DFT results

Compound, Space group, System, measured, Functional, Remark, Result
KLiTe2, P63/mmc, at 0.5 GPa, -, GGA-PBE, without LO-TO splitting, maximum zone-center phonon frequency (no LO-TO splitting) 195 cm-1
Ga2Te5, I4/m, -, -, r²SCAN+D3(BJ), doubtful: it includes the strain energy of another functional's geometry, formation energy -0.3 eV/atom
AlNb2TaW4, P4/mmm, "(110) biaxial strain, ε∥ = +3.6%, ε⊥ = 0", -, SCAN, -, calculated E_gap 0.0 eV
CuAu-I Ga0.5Al0.5As, -, -, -, GGA-PBE, -, atomic volume 24 A^3/atom
AuPd, R-3m, -, -, GGA-PBE, -, electronic density of states near the Fermi level (within about 0.2 eV) 0.654 states/eV per atom; average vF 5.039 10⁵ m/s
CsCl-type AgLi, Pm-3m, -, volume = 15.90 Å³/atom (diffraction), optB86b-vdW, -, atomic volume 15 A^3/atom
BiO4V, P-4m2, -, -, GGA-PBE, -, electronic density of states near the Fermi level (within about 0.2 eV) 0.304 states/eV per atom
Na2PtC2, P-3m1, -, -, HSEsol, -, calculated E_gap 0.8 eV
EuZn3, Fm-3m, on the lattice of EuAu3, -, GGA-PBEsol, doubtful, electronic density of states near the Fermi level (within about 0.2 eV) 0.884 states/eV per atom; spin polarization near the Fermi level 57.48 %
Bi2Se3, Pnma, at 6 gigapascals, Bi2Se3 (Pnma) at ambient pressure: volume = 28.11 Å³/atom (diffraction), PET-OMAD-S (machine-learned potential), -, atomic volume 24 A^3/atom
FeS4Ta, P-6m2, +1.5% (0001) biaxial strain, -, WC, -, net magnetic moment μ 0.2 μB/atom
BaZn2, Imma, -1% (001) biaxial strain, -, GGA-PBE, -, lattice constant a 4.512 Å; cell length b 7.689 Å; c lattice constant 9.890 Å; D_calc 5.190 g cm⁻³; ⟨dNN⟩ 2.881 Å; smallest first-neighbour distance of barium 3.547 Å
CaMg2As2, P-3m1, -, "density = 3.4 g/cm³ (Al2CaSi2 type, X-ray density), a = 4.34, c = 7.13 Å (Al2CaSi2 type, X-ray diffraction)", GGA-PBEsol, -, D_calc 3.452 g cm⁻³; ⟨dNN⟩ 2.722 Å; lattice constant a 4.338 Å; c lattice constant 7.041 Å; mean As-site bond distance (CN = 7) 2.828 Å
CrLi4MoO8, Amm2, -0.8% axial strain in the [010] direction, -, GGA-PBEsol, -, atomic volume 11 A^3/atom
AlMg, P2/m, -, -, GGA-PBEsol, -, atomic volume 19 A^3/atom
InGa3N4, P3m1, -, -, GGA-PBEsol, -, "stiffness matrix element C33 348.4 GPa; stiffness matrix element C44 70.70 GPa; isotropic Poisson ratio (VRH) 0.283; hardness (Vickers, empirical estimate) 12.99 GPa; longitudinal sound velocity vl (polycrystalline) 6.674 km/s; polycrystalline shear wave velocity 3.671 km/s"
Ni3PbS2Sn, R-3m, +3% (0001) biaxial strain, -, GGA-PBE, -, calculated E_gap 0.0 eV
BaMn2Sb2, I4/mmm, "ε = +2.4% along [110], all other strain components zero", -, GGA-PBEsol, not the ground state, ⟨dNN⟩ 2.843 Å; smallest first-neighbour distance of manganese 2.660 Å; maximum distance from Mn to its first-shell neighbors 2.660 Å
AgAuCa2Sb4, P-4m2, -, -, r²SCAN, -, electronic density of states near the Fermi level (within about 0.2 eV) 0.503 states/eV per atom
C5Cr4Ta, R-3m, ferromagnetic configuration, -, LAK, -, calculated E_gap 0.0 eV
anti-K2NiF4-type Bi2Ca4O, -, -, -, MACE-MPA-0+D3(BJ) (machine-learned potential), -, atomic volume 26 A^3/atom
Mg4SnSiO8, F-43m, -, -, MACE-MPA-0+D3(BJ) (machine-learned potential), -, softest optical mode frequency at q = 0 (negative if unstable) 167.2 cm-1
HfSSe, -, freestanding sheet, -, PET-OMAD-S (machine-learned potential), -, formation energy -1.5 eV/atom
As8Te9, R-3m, -, -, PBE+D3(BJ), -, lattice constant a 4.027 Å; c lattice constant 94.85 Å; D_calc 6.537 g cm⁻³; ⟨dNN⟩ 2.829 Å
Al2GaN4Sc, Pm, "(010) biaxial strain, ε∥ = +4.5%, ε⊥ = 0", -, GGA-PBEsol, -, softest optical mode frequency at q = 0 (negative if unstable) 146.3 cm-1; mean high-frequency relative permittivity 5.800; n∞ (orientational average) 2.408
NbP, F-43m, -, -, GGA-PBEsol, -, formation energy 0.0 eV/atom
Br6K2Se, Fm-3m, -0.5% axial strain in the [110] direction, -, PET-OMat-S (machine-learned potential), -, "strain energy 0.042 meV atom⁻¹; σ (uniaxial, tension positive) -0.073 GPa"
HfNbO6Sr2, I4/m, -0.75% (100) biaxial strain, -, r²SCAN, -, calculated E_gap 0.0 eV
CoFe2Pd, Pmmm, -, -, SevenNet-0 (machine-learned potential), doubtful: it relaxed to a cell whose proportions differ from the given one's by over 8%, formation energy 0.0 eV/atom
Br2Cd, -, freestanding sheet, -, PET-MAD-S 1.6 (machine-learned potential), -, mean 2D Young's modulus 26.02 N/m
NaCu7O4, C2/m, -, -, PBE+D4, -, directionally averaged hole effective mass (harmonic mean) 1.105 m_0
Cd4Se7Zn3, Imm2, -, -, GGA-PBE, -, atomic volume 27 A^3/atom